DFT results

| Compound | Space group | Case | Method | Result | observed |
|---|---|---|---|---|---|
| BeZnS2 | P-4m2, #115 | biaxial ε∥ = +1.5%, (001) plane | WC | calculated smallest direct gap 3.024 eV | - |
| GaAlAs2 | P2/m, #10 | - | SCAN+rVV10 | calculated smallest direct gap 0.378 eV | - |
| GeSiC2 | P-4m2, #115 | (001)-plane biaxial strain: +2.4%, cell clamped out of plane | PBEsol | calculated smallest direct gap 1.699 eV | - |
| In4AlP4As | Imm2, #44 | biaxial ε∥ = -1.5%, (010) plane | r2SCANh | calculated smallest direct gap 1.739 eV; E(ε) − E(0) 5.090 meV atom⁻¹; mean in-plane stress σ∥ (positive = tensile) -2.197 GPa | - |
| MgZn4S3Se2 | R3m, #160 | - | HSE06 | calculated smallest direct gap 2.679 eV | - |
| Mg2CdZnO4 | R3m | +1% uniaxial strain along [0001] | LDA | calculated smallest direct gap 1.411 eV | - |
| BaCdBiH | P3m1, #156 | - | DD-RSH-CAM | calculated smallest direct gap 0.891 eV | - |
| CsK4H5 | C2/m, #12 | biaxial ε∥ = -1.5%, (001) plane | r²SCAN | calculated smallest direct gap 3.351 eV | - |
| ZnTiO3 | Pnma, #62 | - | OFR2 | calculated smallest direct gap 2.342 eV | ZnTiO3 (R-3): band gap 3.1 eV |
| triclinic CaGe2O5 | - | biaxial ε∥ = -2%, (100) plane | r2SCAN+D3(BJ)-ATM | calculated smallest direct gap 3.877 eV | - |
| Au3AlGa2O6 | C2/m, #12 | keeping the Ag3AlGa2O6 lattice | GW (G0W0 from r2SCAN) | calculated smallest direct gap 1.611 eV | - |
| Y2LuAlO6 | R-3 | - | HSE06 | calculated smallest direct gap 5.859 eV | - |
| stannite Cu2ZnSiTe4 | - | under 6 GPa | evGW0@r2SCAN | calculated smallest direct gap 1.214 eV | Cu2ZnSiTe4 (tetragonal, I-42m) at ambient pressure: band gap 1.47 eV |
| KMg2Cd2P3 | R-3m, #166 | keeping the KMg2Cd2As3 lattice | HISS | calculated smallest direct gap 1.556 eV | - |
| MgCdSi2As4 | I-4, #82 | +2.4% axial strain along [110] at fixed cross-section | PBE0-1/3 | calculated smallest direct gap 2.837 eV | - |
| NaInGeO4 | I-4, #82 | - | r²SCAN | calculated smallest direct gap 3.304 eV | - |
| ZnSiN2 | R3m, #160 | biaxial ε∥ = -0.5%, (10-10) plane | mTASK | calculated smallest direct gap 1.868 eV | - |
| FrYS2 | P63/mmc | - | HSEsol | calculated smallest direct gap 3.309 eV | - |
| Ag3SO4F | P-43m, #215 | - | HSE06 | calculated smallest direct gap 3.778 eV; hole effective mass (harmonic mean over directions) 1.269 m0 | - |
| SrSnS2 | R-3m, #166 | keeping the SrPbS2 lattice | vdW-DF2 | calculated smallest direct gap 1.446 eV | - |
| wurtzite-derived MgGeN2 | - | - | DD-RSH-CAM | calculated smallest direct gap 4.886 eV | MgGeN2 (Pna21): band gap 4.28 eV (film, optical transmittance) |
| Ba2ZnNAs | P21/m, #11 | - | DD-RSH-CAM | calculated smallest direct gap 1.575 eV | - |
| Cu2TlGaSe4 | I-42m, #121 | - | HSEsol | calculated smallest direct gap 0.309 eV | - |
| Li2HgGeS2Te2 | C2, #5 | - | LC-ωPBE | calculated smallest direct gap 6.578 eV | - |